formula  symmetry  system  method  average volume per atom [Å3/atom]  experiment
Mg2ZrO4  Imma  uniaxial strain ε = +2% along [010]  GGA-PBEsol  11.9  -
KFeF3 (potassium trifluoroferrate(II))  Pm-3m  -  GGA-PBEsol  13.7  volume = 13.98 Å³/atom (diffraction)
La4VAl15  R-3m  -  GGA-PBE  20.7  -
CuAlSiO4  I212121  at p = 3 GPa  GGA-PBEsol  10.6  -
FeB-type manganese monoboride  -  +4.5% (001) biaxial strain  GGA-PBEsol  8.6  unstrained MnB (Pnma): volume = 8.58 Å³/atom (diffraction)
Co3Pt2Cu3  P4mm  -  EAM (force field)  11.9  -
V2W5N7  Amm2  -  GGA-PBE  9.9  -
TaNbC2  Pmm2  -  GGA-PBE  11.6  -
Cs4LiAgV2O8  Cm  uniaxial strain ε = -3% along [100]  GGA-PBEsol  19.1  -
MgZnGe2O6  R3  at p = 6 GPa  GGA-PBEsol  9.6  -
SmMn2Si2  I4/mmm  -1% (001) biaxial strain  MACE-MPA-0 (machine-learned potential)  16.1  -
skutterudite iridium triantimonide  -  uniaxial strain ε = +0.8% along [111]  GGA-PBEsol  25.0  unstrained IrSb3 (Im-3): volume = 24.73 Å³/atom (diffraction)